Q: What does vdW-DF3-opt2 give for Sr₂WO₄ (space group I4/mmm) (biaxial ε_∥ = +1%, (100) plane)?
A: The mean atomic volume is 14.3 Å³ per atom.

Task: estimate the PBEsol result for C (space group Ia3̄).
Answer: mean atomic volume 5.5 Å³ per atom
Experimentally, C (Fd-3m) has a volume of 5.67 Å³/atom (313 K, diffraction).

Task: estimate the rigid-ion Morse (force field) result for BaZrO₃ (space group R3̄).
Answer: mean atomic volume 16.9 Å³ per atom
Experiment gives BaZrO3 (Pm-3m) a volume of 14.73 Å³/atom (diffraction).

Q: What does HSE06 give for SnBi₄S₇ (space group Cm) (-3% axial strain in the [100] direction)?
A: The mean atomic volume is 26.2 Å³ per atom.

Q: What does rVV10 give for NbPtS3Se (space group P3m1)?
A: The mean atomic volume is 20.5 Å³ per atom.

Task: estimate the rVV10 result for C₁₂H₄I₄O₂S₄ (space group P1̄) (biaxial ε_∥ = -1%, (100) plane).
Answer: mean atomic volume 16.5 Å³ per atom
Measurements on unstrained C12H4I4O2S4 (P-1) find a volume of 17.76 Å³/atom (300 K, diffraction).

Task: estimate the PET-OMAD-S (machine-learned potential) result for TiAlMo5 (space group Fmm2) (at 1.5 GPa).
Answer: mean atomic volume 15.1 Å³ per atom

Task: estimate the r2SCAN result for La₂Sn₂O₇ pyrochlore (-3% axial strain in the [110] direction).
Answer: mean atomic volume 13.9 Å³ per atom

Task: estimate the SevenNet-0 (machine-learned potential) result for MnAu₄Mg₃ (space group I4/mmm) (biaxial ε_∥ = +1.5%, (001) plane).
Answer: mean atomic volume 17.6 Å³ per atom

Q: What does HSE06+D3(BJ) give for C₁₀H₁₂Cl₂AgN₄O₂ (space group P1̄) (external pressure of 6 GPa)?
A: The mean atomic volume is 8.5 Å³ per atom.

Task: estimate the rev-vdW-DF2 result for Sc₂S₃ (space group R3̄m).
Answer: mean atomic volume 22.1 Å³ per atom

Q: What does PBEsol give for La₄Ir₃Ga (space group Pmm2) (external pressure of 3 GPa)?
A: The mean atomic volume is 23.2 Å³ per atom.

Q: What does CHGNet 0.3.0 (machine-learned potential) give for Nd2Co2Al (space group Immm) (at 5 GPa) (remark: doubtful: it relaxed to a cell whose proportions differ from the given one's by over 8%)?
A: The mean atomic volume is 18.8 Å³ per atom.

Task: estimate the r2SCAN result for GeHgS₂ (space group P3m1).
Answer: mean atomic volume 23.8 Å³ per atom

Q: What does PET-OMat-S+D3(BJ) (machine-learned potential) give for CIN (space group Pmmn) (external pressure of 1.5 GPa) (remark: doubtful: it relaxed to a cell whose proportions differ from the given one's by over 8%)?
A: The mean atomic volume is 22.5 Å³ per atom.

Q: What does MACE-MPA-0 (machine-learned potential) give for Hf4ZrTi3O4 (space group Cm) (-1.6% biaxial strain in the (010) plane)?
A: The mean atomic volume is 14.1 Å³ per atom.

Q: What does HSE06 give for Ba2ScBiTi2O9 (space group Cmmm)?
A: The mean atomic volume is 12.8 Å³ per atom.

Q: What does MACE-MPA-0 (machine-learned potential) give for Mg₃Cu₃P₄ (space group P4̄3m)?
A: The mean atomic volume is 18.2 Å³ per atom.

Q: What does PBEsol give for LiOsBr6 (space group R-3m) (at 1 GPa)?
A: The mean atomic volume is 30.9 Å³ per atom.

Task: estimate the rVV10 result for MoW₃Te₈ (space group Cc).
Answer: mean atomic volume 27.0 Å³ per atom

Task: estimate the r2SCAN result for Cs₂MgSnP₂ (space group P4̄m2).
Answer: mean atomic volume 43.7 Å³ per atom

Task: estimate the HSE06 result for HgBe₄SSe₄ (space group R3m).
Answer: mean atomic volume 18.5 Å³ per atom

Q: What does HSE06+D3 give for HfZr₂S₅Te (space group P1) (biaxial ε_∥ = +1%, (001) plane)?
A: The mean atomic volume is 25.3 Å³ per atom.

Task: estimate the r2SCAN result for AgAlSe2 (space group Ibam).
Answer: mean atomic volume 24.7 Å³ per atom
When AgAlSe2 (I-42d) is measured, the volume is 23.83 Å³/atom (diffraction).

Task: estimate the PBEsol result for Ba₂NiF₆ (space group I4/mmm).
Answer: mean atomic volume 14.7 Å³ per atom

Q: What does PET-OMAD-S (machine-learned potential) give for GaAlP₂ (space group P4̄m2) (external pressure of 2 GPa)?
A: The mean atomic volume is 19.8 Å³ per atom.

Q: What does r2SCAN give for Bi2CF2 (space group P-3m1)?
A: The mean atomic volume is 16.9 Å³ per atom.

Task: estimate the rev-vdW-DF2 result for TiPtO₄ (space group P2/m).
Answer: mean atomic volume 10.8 Å³ per atom

Q: What does HSE06 give for Ti₅NbNi₆ (space group Immm)?
A: The mean atomic volume is 13.3 Å³ per atom.

Q: What does HSE03 give for Ni₂AgAl₃ (space group P3m1)?
A: The mean atomic volume is 14.0 Å³ per atom.

Q: What does PBEsol give for Hf₂CrMn₃ (space group R3̄m) (biaxial ε_∥ = -1.2%, (101̄0) plane)?
A: The mean atomic volume is 13.7 Å³ per atom.

Q: What does PBEsol give for Sr2La2NiW2O12 (space group R-3m)?
A: The mean atomic volume is 12.3 Å³ per atom.